Cd<sub>3</sub>MgZn<sub>2</sub>O<sub>6</sub> (space group P31m) was studied in DFT-LDA, where its ΔE<sub>f</sub> equals -1.67 eV/atom.
Within PBE+U, Mg<sub>2</sub>VAlO<sub>5</sub> (space group Cc) is found to have a ΔE<sub>f</sub> of -2.95 eV/atom.
Within PET-OMat-S (machine-learned potential), ordered SnS<sub>0.5</sub>Se<sub>0.5</sub> (space group Cm) (remark: doubtful: it includes the strain energy of another functional's geometry) is found to have a ΔE<sub>f</sub> of -0.44 eV/atom.
Within PBE+U, Sr<sub>3</sub>ScCoO<sub>6</sub> (space group R-3c) is found to have a ΔE<sub>f</sub> of -2.97 eV/atom.
Within AM05, W<sub>4</sub>BS (space group I-4m2) is found to have a ΔE<sub>f</sub> of 0.36 eV/atom.
Hf4Ti3N7 (space group C2/m) was studied in DFT (PBEsol), where its ΔE<sub>f</sub> equals -1.95 eV/atom.
RuTiSi<sub>4</sub> (space group R-3m) was studied in DFT (PBE) (remark: doubtful: it includes the strain energy of another functional's geometry), where its ΔE<sub>f</sub> equals -0.32 eV/atom.
NbZrC2 (space group P3m1) was studied in DFT-LDA (remark: doubtful: it includes the strain energy of another functional's geometry), where its ΔE<sub>f</sub> equals -0.25 eV/atom.
Within SevenNet-l3i5 (machine-learned potential), Mg<sub>3</sub>Sn<sub>2</sub>O<sub>5</sub> (space group I4/mmm) (remark: doubtful: it relaxed to a cell whose proportions differ from the given one's by over 8%) is found to have a ΔE<sub>f</sub> of -1.81 eV/atom.
Within DFT-LDA, SnPbSi6 (space group P-42m) is found to have a ΔE<sub>f</sub> of 0.19 eV/atom.
Within rev-vdW-DF2, Al<sub>8</sub>C<sub>5</sub> (space group R-3m) (remark: doubtful: it includes the strain energy of another functional's geometry) is found to have a ΔE<sub>f</sub> of 0.11 eV/atom.
Mo2Se3Te (space group Imm2) was studied in rev-vdW-DF2, where its ΔE<sub>f</sub> equals -0.56 eV/atom.
Within PBE+D3(BJ), ordered Ge<sub>0.5</sub>Si<sub>0.5</sub>Sb (space group R3m) is found to have a ΔE<sub>f</sub> of 0.29 eV/atom.
Within DFT (PBEsol), Ag<sub>2</sub>Co<sub>3</sub> (space group R-3m) is found to have a ΔE<sub>f</sub> of 0.26 eV/atom.
Mg<sub>2</sub>PtSi (space group P6<sub>3</sub>/mmc) was studied in PET-OMAD-S (machine-learned potential), where its ΔE<sub>f</sub> equals -0.64 eV/atom.
Within DFT (PBE), Mg<sub>2</sub>Mn<sub>2</sub>N (space group P4/mmm) (remark: not the ground state) is found to have a ΔE<sub>f</sub> of 0.01 eV/atom.
Within PBE+rVV10L, ordered Zr<sub>0.5</sub>Hf<sub>0.5</sub>O<sub>2</sub> (space group Pmc2<sub>1</sub>) (remark: doubtful: it includes the strain energy of another functional's geometry) is found to have a ΔE<sub>f</sub> of -3.38 eV/atom.
BaSrHfNbO<sub>6</sub> (space group P4<sub>2</sub>/mmc) was studied in AM05 (remark: doubtful: it includes the strain energy of another functional's geometry), where its ΔE<sub>f</sub> equals -3.20 eV/atom.
Within PBEsol+D3, Al<sub>2</sub>TeO<sub>6</sub> (space group Cmmm) (remark: doubtful: it includes the strain energy of another functional's geometry) is found to have a ΔE<sub>f</sub> of -2.23 eV/atom.
Within revPBE, InVO4 (space group Cmmm) is found to have a ΔE<sub>f</sub> of -1.71 eV/atom.
GeHfCSn (space group P3m1) was studied in MACE-MPA-0 (machine-learned potential) (remark: doubtful: it includes the strain energy of another functional's geometry), where its ΔE<sub>f</sub> equals 0.32 eV/atom.
InGaNAs (space group P3m1) was studied in DFT (r2SCAN) (remark: doubtful: it includes the strain energy of another functional's geometry), where its ΔE<sub>f</sub> equals -0.12 eV/atom.
Ge<sub>3</sub>C<sub>5</sub> (space group P-43m) was studied in PET-OMat-S (machine-learned potential), where its ΔE<sub>f</sub> equals 0.65 eV/atom.
SnGe (space group C2/m) was studied in PET-OMat-S (machine-learned potential), where its ΔE<sub>f</sub> equals 0.14 eV/atom.
Within MACE-MPA-0 (machine-learned potential), PtAgCu<sub>2</sub> (space group P2) is found to have a ΔE<sub>f</sub> of -0.01 eV/atom.
Within LAK, NiCu<sub>9</sub> (space group P-6m2) (remark: doubtful: it includes the strain energy of another functional's geometry) is found to have a ΔE<sub>f</sub> of 0.04 eV/atom.
PbSe (space group P6<sub>3</sub>/mmc) was studied in PET-MAD-S 1.6 (machine-learned potential) (remark: doubtful: it includes the strain energy of another functional's geometry), where its ΔE<sub>f</sub> equals -0.65 eV/atom. As measured, PbSe (Fm-3m) has a formation enthalpy of -99.26 kJ/mol (powder, oxide-melt solution calorimetry).
Within PET-OMat-S (machine-learned potential), Mn<sub>2</sub>AgTe<sub>4</sub> (space group Fd-3m) is found to have a ΔE<sub>f</sub> of -0.20 eV/atom.
Within DFT (PBEsol), ordered Cd<sub>0.2</sub>Hg<sub>0.8</sub>S<sub>0.2</sub>Te<sub>0.8</sub> (space group Imm2) is found to have a ΔE<sub>f</sub> of -0.21 eV/atom.
Within DFT (PBEsol), NaLaZr2O6 (space group P4/mmm) is found to have a ΔE<sub>f</sub> of -3.23 eV/atom.
Within DFT (PBE), ordered Sn<sub>0.25</sub>Ge<sub>0.75</sub>Se<sub>0.25</sub>Te<sub>0.75</sub> (space group Cm) is found to have a ΔE<sub>f</sub> of -0.16 eV/atom.
Within DFT (PBE), HgS (space group P6<sub>3</sub>mc) is found to have a ΔE<sub>f</sub> of -0.12 eV/atom. In experiments on HgS (P3121), the formation enthalpy is -58.2 kJ/mol (298 K, red form).